Calculated properties

Calculations on gugiaite (BeCa2O7Si2) with DFT-r2SCAN yield a bulk modulus of 118 GPa. Calculations on As2Ba (#7) with r2SCAN+rVV10 yield a bulk modulus of 38 GPa. With DFT-r2SCAN, we obtain for AlO3Sc (#148) a bulk modulus of 217 GPa. When AlO3Sc (orthorhombic perovskite, Pnma) is measured, the bulk modulus is 218 GPa (298 K). With DFT-r2SCAN, we obtain for rock-salt MgSe (Fm-3m) a bulk modulus of 66 GPa. In experiments on it, the bulk modulus is 62.8 GPa (powder, energy-dispersive X-ray diffraction under pressure). With DFT-r2SCAN, we obtain for AuCu I a bulk modulus of 158 GPa. Experiment gives AuCu (alloy, Fm-3m) a bulk modulus of 163 GPa ((C11+2C12)/3 from measured elastic constants). With r2SCAN+U, we obtain for CrKO7V2 (#13) a bulk modulus of 72 GPa. With r2SCAN+U, we obtain for FeGaMgO4 (#91) a bulk modulus of 191 GPa. Calculations on GeSc5Te5 (#12) with r2SCAN+rVV10 yield a bulk modulus of 60 GPa. With DFT-r2SCAN, we obtain for As2CrNi (#164) a bulk modulus of 110 GPa. Calculations on ZrCr2 (Cmcm) with DFT-r2SCAN yield a bulk modulus of 81 GPa. Measurements on ZrCr2 (C15, Fd-3m) find a bulk modulus of 162 GPa. With DFT-r2SCAN, we obtain for Ba3GeO (#62) a bulk modulus of 40 GPa. Calculations on HgY (#221) with DFT-r2SCAN yield a bulk modulus of 73 GPa. With DFT-r2SCAN, we obtain for Li2MnSnSe4 (Pc) a bulk modulus of 33 GPa. Calculations on Ca6O8Ti (#225) with r2SCAN+rVV10 yield a bulk modulus of 118 GPa. Calculations on Ba5Bi5In4 (#104) with r2SCAN+rVV10 yield a bulk modulus of 34 GPa. Calculations on Ge3O12Sc2Sr3 garnet with DFT-r2SCAN yield a bulk modulus of 128 GPa. With DFT-r2SCAN, we obtain for Mo2BeB (Amm2) a bulk modulus of 279 GPa. With r2SCAN+U, we obtain for HO5PV (#2) a bulk modulus of 84 GPa. With DFT-r2SCAN, we obtain for Al7Ni3 (#229) a bulk modulus of 126 GPa. Calculations on MoO6Sc2 (#136) with r2SCAN+U yield a bulk modulus of 197 GPa. Calculations on VW (#65) with DFT-r2SCAN yield a bulk modulus of 256 GPa. Calculations on Fe5Ga2Si (C2/m) with DFT-r2SCAN yield a bulk modulus of 150 GPa. Calculations on CdSnF6 (R-3) with DFT-r2SCAN yield a bulk modulus of 17 GPa. Calculations on FeO4V (#63) with r2SCAN+U yield a bulk modulus of 101 GPa. In experiments on FeO4V (P2/c), the bulk modulus is 174 GPa (high-pressure powder XRD). With r2SCAN+rVV10, we obtain for Zn2TeS (I-42d) a bulk modulus of 65 GPa. Calculations on WFe (Pm-3m) with DFT-r2SCAN yield a bulk modulus of 248 GPa. With DFT-r2SCAN, we obtain for Al5Ba5Pb (#187) a bulk modulus of 31 GPa. With r2SCAN+U, we obtain for F6LiMnV (#150) a bulk modulus of 84 GPa. With r2SCAN+rVV10, we obtain for RbCu4Se3 (P4/mmm) a bulk modulus of 49 GPa. With DFT-r2SCAN, we obtain for Ge2Li3Ni4 (#164) a bulk modulus of 110 GPa. With DFT-r2SCAN, we obtain for S4Sn3Sr (#166) a bulk modulus of 57 GPa. With DFT-r2SCAN, we obtain for CrB-type SiZr a bulk modulus of 150 GPa.